DFT results

| crystal | symmetry | system | expt. | method | result |
|---|---|---|---|---|---|
| Co₂Gd₂B₃C | P1 | - | - | r²SCAN | formation energy from the elements -0.32 eV atom⁻¹ |
| honeycomb IrLi₂O₃ | - | (010) slab, 12.6 Å film | bulk IrLi2O3 (C2/m): band gap 0.34 eV (optical conductivity onset) | HISS+SOC | calculated VBM–CBM gap 1.41 eV |